{"compound": "Y2MgTe4", "space_group": "P-6m2", "method": "PBE", "V/N [Å^3/atom]": 41}
{"compound": "NaLiS2", "space_group": "P63/mmc", "system": "-0.8% uniaxial strain along [1-100]", "method": "PET-OMAD-S (machine-learned potential)", "V/N [Å^3/atom]": 19}
{"compound": "ScLaCuO4", "space_group": "I4mm", "method": "CHGNet 0.3.0 (machine-learned potential)", "V/N [Å^3/atom]": 12}
{"compound": "MnCu3", "space_group": "Pmmm", "method": "PET-OMat-S (machine-learned potential)", "remark": "doubtful: it relaxed to a cell whose proportions differ from the given one's by over 8%", "V/N [Å^3/atom]": 12}
{"compound": "wurtzite AlN", "experiment": "volume 10.43 Å³/atom (diffraction)", "method": "MACE-MPA-0 (machine-learned potential)", "V/N [Å^3/atom]": 11}
{"compound": "ordered Mg0.5Zn0.5O", "space_group": "P3m1", "method": "PBEsol", "V/N [Å^3/atom]": 12}
{"compound": "AlB3N4", "space_group": "Imm2", "method": "rVV10", "V/N [Å^3/atom]": 10}
{"compound": "TiZrHf2S8", "space_group": "P-42m", "method": "revPBE", "V/N [Å^3/atom]": 20}
{"compound": "GeZrO3", "space_group": "Amm2", "method": "MACE-MPA-0 (machine-learned potential)", "V/N [Å^3/atom]": 15}
{"compound": "ordered Hf0.75Ti0.25O2", "space_group": "Cmmm", "method": "AM05+U", "V/N [Å^3/atom]": 10}
{"compound": "CaTiO3", "space_group": "R3m", "experiment": "CaTiO3 (Pnma): volume 11.18 Å³/atom (298 K, diffraction)", "method": "PBE", "V/N [Å^3/atom]": 12}
{"compound": "TiSi", "space_group": "Cmmm", "method": "r2SCAN", "V/N [Å^3/atom]": 14}
{"compound": "NbW2MoS8", "space_group": "P3m1", "method": "optB88-vdW", "V/N [Å^3/atom]": 19}
{"compound": "CrAs", "space_group": "Pnma", "experiment": "volume 15.57 Å³/atom (diffraction)", "method": "SevenNet-0 (machine-learned potential)", "V/N [Å^3/atom]": 16}
{"compound": "Pb2Si3CGe4", "space_group": "R3m", "method": "PET-MAD-S 1.6 (machine-learned potential)", "V/N [Å^3/atom]": 23}
{"compound": "Nb2O5", "space_group": "Pbam", "system": "+1.5% (010) biaxial strain", "experiment": "unstrained Nb2O5 (C2/c): volume 11.91 Å³/atom (diffraction)", "method": "PBE", "V/N [Å^3/atom]": 18}